When Pb₃HgS₂Se₂ in R3m is calculated with HSE, the volume is 27 Å³ per atom.
When ScIrNiIn in F-43m is calculated with LDA, the formation energy is -0.6 eV per atom.
We ran r²SCAN on Zr4SiC2S in P-6m2 and found that its computed band gap is 0.0 eV.
We ran r²SCAN on Ga₂O₃ in R3m (remark: doubtful) and found that its lattice thermal conductivity along the c axis at 300 K is 7.640 W/(m K). Experimentally, Ga2O3 (β, C2/m) has a thermal conductivity of 0.2 W/(cm K).
When Ba2PdLi in R3m is calculated with r²SCAN (remark: doubtful: differences from other cells or methods may come from unequal k-meshes, smearings or other settings; without LO-TO splitting), the highest zone-center phonon frequency is 317 cm⁻¹.
We ran HSE on CuZn₂Si in Pmm2 (using the CuZn₂Al cell parameters) (remark: doubtful) and found that its mean Fermi velocity is 8.990 10⁵ m/s.
We ran r²SCAN on Rh₃Cu in P4/mmm and found that its density is 11.67 g/cm³, its mean distance to the nearest neighbour is 2.628 Å, its lattice constant a is 2.693 Å, its lattice constant c is 7.303 Å and its mean distance from the Rh site to its 12 nearest neighbours is 2.661 Å.
When Ga₄NP₂As in I-42m (shear strain of +1.8% between the [110] and [001] directions) is calculated with r²SCAN, the lowest optical phonon at the zone centre (negative if imaginary) is 108.3 cm⁻¹.
We ran GGA-PBEsol on IrCuPt₄ in I422 and found that its lowest optical phonon at the zone centre (negative if imaginary) is -31.01 cm⁻¹.
We ran LAK on V2TiMoS8 in Pmm2 (remark: doubtful: it includes the strain energy of another functional's geometry) and found that its formation energy is -1.0 eV per atom.
We ran HSEsol on Fe₂AsPTe₂ in P-1 (remark: doubtful) and found that its mean electron effective mass is 1.19 electron masses.
We ran r²SCAN on Ti₃AgN in P6₃/mmc and found that its density is 6.202 g/cm³, its mean distance to the nearest neighbour is 2.225 Å, its lattice constant a is 5.754 Å, its lattice constant c is 4.959 Å and its mean distance from the Ag site to its 12 nearest neighbours is 2.934 Å.
When D03 Fe₃Si (uniaxial strain ∥ [001]: -1.6%) is calculated with GGA-PBEsol (remark: without LO-TO splitting), the highest zone-center phonon frequency is 354 cm⁻¹.
When Mo2Ru4RhAl in R-3m is calculated with r²SCAN, the density is 10.65 g/cm³, the mean distance to the nearest neighbour is 2.528 Å, the lattice constant a is 4.299 Å, the lattice constant c is 21.22 Å and the mean distance from the Rh site to its 14 nearest neighbours is 2.808 Å.
We ran r2SCAN-L on Cs₂PbSe₂O₈ in R-3m and found that its hole mass (harmonic mean over directions) is 3.018 m_e.
When Rh₂Ni₂Mg₃In in Fmmm (+3% equibiaxial strain in (100)) is calculated with PET-MAD-S 1.6 (machine-learned potential), the lowest optical phonon at the zone centre (negative if imaginary) is 44.36 cm⁻¹.
We ran PET-OMat-S (machine-learned potential) on Ba₃S₂Se in P-3m1 and found that its shear modulus (Hill average) is 22.95 GPa, its Young's modulus (Hill average) is 57.66 GPa, its elastic constant C11 is 68.11 GPa, its elastic constant C12 is 22.29 GPa, its elastic constant C13 is 27.98 GPa and its elastic constant C33 is 62.53 GPa.
We ran N12 on zincblende HgSe (uniaxial strain ∥ [111]: -1%) (remark: without LO-TO splitting) and found that its highest zone-center phonon frequency is 119 cm⁻¹. In the lab, unstrained HgSe (F-43m) shows a highest zone-centre phonon of 133 cm⁻¹ (90 K, Raman scattering).
When rock-salt ZrC in Fm-3m (+2% uniaxial strain along [111]) is calculated with r²SCAN, the volume is 13 Å³ per atom. Measurements on unstrained ZrC (Fm-3m) find a volume of 12.98 Å³/atom (298 K, diffraction).
We ran PBEsol+DMFT on Zr₂MoMg in P4/mmm and found that its largest lasting moment of a d shell in the paramagnet is 0.091 μB, its largest instantaneous moment of a d shell is 1.722 μB and its mass enhancement of the quasiparticles is 1.039.
We ran HISS on NbW₂Mo₉ in Immm (+1.5% equibiaxial strain in (010)) (remark: doubtful) and found that its energy relative to the unstrained cell is 10.46 meV/atom.
When zincblende GaN (+1% equibiaxial strain in (110)) is calculated with PBEsol+D3(BJ), the computed band gap is 1.4 eV. When unstrained GaN (cubic, F-43m) is measured, the band gap is 3.3 eV.
When In₃Ga₂AsSb₄ in R3m (uniaxial strain ∥ [0001]: -2.25%) is calculated with GGA-PBEsol, the lowest optical phonon at the zone centre (negative if imaginary) is 25.06 cm⁻¹.
We ran r²SCAN on Ba₆ZrO₈ in Fm-3m and found that its mean electronic relative permittivity is 3.672, its long-wavelength refractive index (mean over directions) is 1.916 and its birefringence (extraordinary less ordinary index) is 0.000.